Task: estimate the GFN1-xTB (tight binding) result for a neutral Se vacancy (site 1 of 3) in Mo2SSe3 (P-6m2) (36-atom cell) (remark: doubtful: it relaxed to a cell whose proportions differ from the given one's by over 8%).
Answer: computed largest eigenvalue gap in the neighborhood of the Fermi level 0.384 eV and computed E$_{LUMO}$ − E$_{HOMO}$ 0.384 eV

Task: estimate the PBEsol+D3 result for Al1 P1 S2 Se2 (P$\bar{4}$, No. 81).
Answer: computed largest eigenvalue gap in the neighborhood of the Fermi level 1.613 eV and computed E$_{LUMO}$ − E$_{HOMO}$ 1.613 eV

Task: estimate the PBE+D3(BJ) result for the point defect N$_{\mathrm{S}}$ in Al2 S1 Se1 (P$\bar{6}$m2, No. 187) (on 1 of 8 sublattice sites) (remark: doubtful: the moment doesn't fit the electron count, so bands are partly filled on this k-mesh).
Answer: computed largest eigenvalue gap in the neighborhood of the Fermi level 0.923 eV and computed E$_{LUMO}$ − E$_{HOMO}$ 0.000 eV

Q: What does PW91 give for Cu2 Ga1 O4 Sc1 (P$\bar{3}$m1, No. 164)?
A: The computed largest eigenvalue gap in the neighborhood of the Fermi level is 0.891 eV and the computed E$_{LUMO}$ − E$_{HOMO}$ is 0.891 eV.

Q: What does HSE06 give for MgZnSe2 (P3m1) (under -0.8% of biaxial strain in the (0001) plane)?
A: The computed largest eigenvalue gap in the neighborhood of the Fermi level is 2.900 eV and the computed E$_{LUMO}$ − E$_{HOMO}$ is 2.900 eV.

Q: What does r2SCAN give for Hf1 O8 Si1 Zr2 (I$\bar{4}$, No. 82)?
A: The computed largest eigenvalue gap in the neighborhood of the Fermi level is 4.711 eV and the computed E$_{LUMO}$ − E$_{HOMO}$ is 4.711 eV.

Task: estimate the HSE06@PBE result for the neutral point defect V$_{\mathrm{O}}$ (4-fold site) in Al3 In1 O6 (R3, No. 146) (supercell size: 40 atoms).
Answer: computed largest eigenvalue gap in the neighborhood of the Fermi level 3.538 eV and computed E$_{LUMO}$ − E$_{HOMO}$ 3.538 eV

Task: estimate the PW91 result for Ge3 Si1 (P3m1, No. 156) (with -0.75% equibiaxial strain applied parallel to (0001)).
Answer: computed largest eigenvalue gap in the neighborhood of the Fermi level 0.373 eV and computed E$_{LUMO}$ − E$_{HOMO}$ 0.373 eV

Q: What does PBEsol give for the point defect Ni$_{\mathrm{Co}}$ in Au1 Co1 Hf2 Sn2 (R3m, No. 160) (on 1 of 4 sublattice sites)?
A: The computed largest eigenvalue gap in the neighborhood of the Fermi level is 0.658 eV and the computed E$_{LUMO}$ − E$_{HOMO}$ is 0.000 eV.

Task: estimate the AM05 result for the point defect F$_{\mathrm{O}}$ in antiperovskite lithium oxychloride (on 1 of 8 sublattice sites) (remark: doubtful: the moment doesn't fit the electron count, so bands are partly filled on this k-mesh).
Answer: computed largest eigenvalue gap in the neighborhood of the Fermi level 4.575 eV and computed E$_{LUMO}$ − E$_{HOMO}$ 0.000 eV

Q: What does HSE06 give for Mo substituting for W in a sheet of WSe2 (1 in 12)?
A: The computed largest eigenvalue gap in the neighborhood of the Fermi level is 2.180 eV and the computed E$_{LUMO}$ − E$_{HOMO}$ is 2.180 eV.

Q: What does TPSS give for the neutral point defect Ti$_{\mathrm{Mg}}$ in B2 Mg1 O6 Ti1 (R$\bar{3}$, No. 148) (supercell size: 40 atoms)?
A: The computed largest eigenvalue gap in the neighborhood of the Fermi level is 2.713 eV and the computed E$_{LUMO}$ − E$_{HOMO}$ is 0.000 eV.

Task: estimate the HSE06@PBE result for Ga4 Hg1 S8 Zn1 (P1, No. 1).
Answer: computed largest eigenvalue gap in the neighborhood of the Fermi level 2.633 eV and computed E$_{LUMO}$ − E$_{HOMO}$ 2.633 eV

Q: What does PBE+U give for the point defect Mg$_{\mathrm{In}}$ in Al1 As1 In1 P1 (R3m, No. 160) (1 in every 7, with -1.5% equibiaxial strain parallel to (0001) in the ordered crystal's frame)?
A: The computed largest eigenvalue gap in the neighborhood of the Fermi level is 0.864 eV and the computed E$_{LUMO}$ − E$_{HOMO}$ is 0.000 eV.

Q: What does HSE06 give for Ge3 N8 Si3 (R3, No. 146)?
A: The computed largest eigenvalue gap in the neighborhood of the Fermi level is 4.679 eV and the computed E$_{LUMO}$ − E$_{HOMO}$ is 4.679 eV.

Q: What does PBE give for the neutral point defect W$_{\mathrm{Mo}}$ in a sheet of Mo1 S4 W1 (supercell size: 36 atoms)?
A: The computed largest eigenvalue gap in the neighborhood of the Fermi level is 1.690 eV and the computed E$_{LUMO}$ − E$_{HOMO}$ is 1.690 eV.

As measured, undoped Se0.5Te0.5 (alloy, P3121) has an optical gap of 0.75 eV (approximate, nominal composition, optical absorption).
Q: What does HSEsol give for the neutral point defect O$_{\mathrm{i}}$ in Se1 Te1 (C2, No. 5) (supercell size: 36 atoms)?
A: The computed largest eigenvalue gap in the neighborhood of the Fermi level is 0.966 eV and the computed E$_{LUMO}$ − E$_{HOMO}$ is 0.966 eV.

Task: estimate the r2SCAN result for the point defect Al$_{\mathrm{C}}$ in minrecordite (CaZnC$_{2}$O$_{6}$) (on 1 of 8 sublattice sites).
Answer: computed largest eigenvalue gap in the neighborhood of the Fermi level 4.354 eV and computed E$_{LUMO}$ − E$_{HOMO}$ 0.000 eV

Task: estimate the HSE06 result for Al substituting for Ge (site 2 of 4) in Ge4STeSe2 (Pm) (1 in 16).
Answer: computed largest eigenvalue gap in the neighborhood of the Fermi level 0.723 eV and computed E$_{LUMO}$ − E$_{HOMO}$ 0.000 eV

Experimentally, In0.5Al0.5P (zincblende random alloy, F-43m) has a smallest direct gap of 2.6 eV (film, low-temperature optical absorption).
Q: What does PBE+D4 give for a neutral Al vacancy (site 1 of 2) in InAlP2 (P3m1) (32-atom cell) (remark: doubtful: the moment doesn't fit the electron count, so bands are partly filled on this k-mesh)?
A: The computed largest eigenvalue gap in the neighborhood of the Fermi level is 1.119 eV and the computed E$_{LUMO}$ − E$_{HOMO}$ is 0.000 eV.

Task: estimate the AM05 result for the neutral point defect V$_{\mathrm{N}}$ (next to 2 Sc and 4 Y) in N2 Sc1 Y1 (C2/m, No. 12) (supercell size: 32 atoms).
Answer: computed largest eigenvalue gap in the neighborhood of the Fermi level 0.382 eV and computed E$_{LUMO}$ − E$_{HOMO}$ 0.000 eV

Task: estimate the LAK result for cesium aluminate (I4$_{1}$/amd, No. 141) (with -1% equibiaxial strain applied parallel to (001)).
Answer: computed largest eigenvalue gap in the neighborhood of the Fermi level 5.619 eV and computed E$_{LUMO}$ − E$_{HOMO}$ 5.619 eV

Task: estimate the HSE06 result for the neutral point defect V$_{\mathrm{As}}$ (site 3 of 4) in Al1 As4 Ga4 P1 (P1, No. 1) (supercell size: 30 atoms).
Answer: computed largest eigenvalue gap in the neighborhood of the Fermi level 0.591 eV, net spin magnetic moment per cell 1 μB and largest on-site spin moment 0.140 μB

Experiment gives undoped Al2O3 (R-3c) a band gap of 8.8 eV.
Task: estimate the PBEsol result for the point defect N$_{\mathrm{O}}$ in alpha-aluminum oxide (R$\bar{3}$c, No. 167) (on 1 of 24 sublattice sites).
Answer: computed largest eigenvalue gap in the neighborhood of the Fermi level 4.505 eV and computed E$_{LUMO}$ − E$_{HOMO}$ 0.872 eV